First-principles data

[HISS] trigonal GaAl3N2P2 (11-20) (P3m1, trigonal), slab thickness = 5.2 Å: calculated electronic band gap = 2.63 eV
[PBEsol] tetragonal IrCo4 (I4/m, tetragonal): calculated electronic band gap = 0.00 eV
[PBEsol] tetragonal Sc4AgCu (110) (P4/mmm, tetragonal), slab thickness = 9.1 Å: calculated electronic band gap = 0.00 eV
[r²SCAN] monoclinic SnPt2S2Se4 (C2/m, monoclinic), sheet, 1-layer slab: calculated electronic band gap = 1.70 eV
[HISS] tetragonal SrAg2GaSi (100) (I4mm, tetragonal), slab thickness = 8.9 Å: calculated electronic band gap = 0.00 eV
[r²SCAN] monoclinic CsRbO2Cl (010) (Cm, monoclinic), slab thickness = 9.7 Å: calculated electronic band gap = 0.00 eV
[HSE06] monoclinic K2MgGeS4 (100) (C2, monoclinic), slab thickness = 10.6 Å: calculated electronic band gap = 3.49 eV
[HSE06] hexagonal Ca3PdIn3Ge2 (P-62m, hexagonal): calculated electronic band gap = 0.00 eV
[r²SCAN] Ca2Sn2AsP, (110) film, roughly 12 Å in thickness, outermost Ca sites occupied by Ba: calculated electronic band gap = 0.00 eV
[r2SCAN+rVV10] cubic Ti2NbIn (Fm-3m, cubic): calculated electronic band gap = 0.00 eV
[r²SCAN] Hf2Ta2S4TeSe3, sheet: calculated electronic band gap = 0.00 eV
[HISS+SOC] orthorhombic ordered GaTe0.5Se0.5 (Pnma, orthorhombic): calculated electronic band gap = 1.56 eV; vs experimental value: GaTe0.5Se0.5 (alloy, monoclinic, C2/m): band gap = 1.8 eV (nanostructure, photoluminescence)
[HSE06] triclinic SrCa3Al4O10 (P1, triclinic): calculated electronic band gap = 5.18 eV
[HSE12] orthorhombic Cd4HgSeTe4 (Imm2, orthorhombic): calculated electronic band gap = 1.26 eV
[r2SCAN+SOC] Pd3InSn2 (Cmcm): calculated electronic band gap = 0.00 eV
[HSE06] CoPt3Ni3, (010) film, about 7 Å thick (on the ordered crystal's own axes), with Pd for the outermost Pt: calculated electronic band gap = 0.00 eV